{"compound": "Cr2Ge", "space_group": "P-3m1", "method": "r2SCAN", "density [g/cm³]": 6.42, "cohesive energy [eV/atom]": 3.56, "states at Fermi level [per eV per atom]": 0.39}
{"compound": "CuS", "space_group": "No. 166", "method": "r2SCAN+rVV10", "volume [Å³/atom]": 16.6, "experiment": "CuS (P63/mmc): volume 16.96 Å³/atom (295 K, diffraction)"}
{"compound": "Ru3W", "space_group": "No. 25", "method": "r2SCAN", "volume [Å³/atom]": 14.1}
{"compound": "SrCa3Pb2Sn2Po6Te2", "space_group": "Fmmm", "system": "(010) surface", "method": "r2SCAN+rVV10", "surface energy [J/m2]": 0.38}
{"compound": "ZrFe2O5", "space_group": "No. 15", "method": "r2SCAN", "bulk modulus [GPa]": 189}
{"compound": "SnPdCo", "space_group": "No. 129", "method": "r2SCAN", "formation energy [eV/atom]": -0.09}
{"compound": "MgTi2Au", "space_group": "P4/nmm", "method": "r2SCAN", "largest atomic moment [μB]": 0.91, "magnetisation [T]": 0.00, "size of the spin polarisation at Fermi level [%]": 0.00, "lead of parallel spins over the best other order [meV per magnetic atom]": -41}
{"compound": "TiCu3CsSe4", "space_group": "No. 11", "method": "HSEsol", "net magnetic moment [μB/atom]": 0.00}
{"compound": "AlRhMn", "space_group": "No. 123", "method": "r2SCAN", "net magnetic moment [μB/atom]": 0.00}
{"compound": "CrBaO3", "space_group": "No. 127", "method": "r2SCAN", "volume [Å³/atom]": 12.1}
{"compound": "SrRu2O4", "space_group": "I41md", "method": "r2SCAN", "density [g/cm³]": 6.06, "energy above competing phases [meV/atom]": 110, "cohesive energy [eV/atom]": 5.29, "states at Fermi level [per eV per atom]": 0.17}
{"compound": "PtZr4Si4", "space_group": "No. 12", "method": "r2SCAN", "net magnetic moment [μB/atom]": 0.00}
{"compound": "RhInSrO4", "space_group": "No. 14", "method": "r2SCAN", "net magnetic moment [μB/atom]": 0.00}
{"compound": "BPSe3", "space_group": "No. 147", "method": "r2SCAN+rVV10", "density [g/cm³]": 4.05, "cohesive energy [eV/atom]": 3.80}
{"compound": "Fe3MnY2La2O12", "space_group": "No. 14", "method": "r2SCAN", "formation energy [eV/atom]": -2.83}
{"compound": "MgBeSi2", "space_group": "P42/nmc", "method": "r2SCAN", "bulk modulus [GPa]": 79}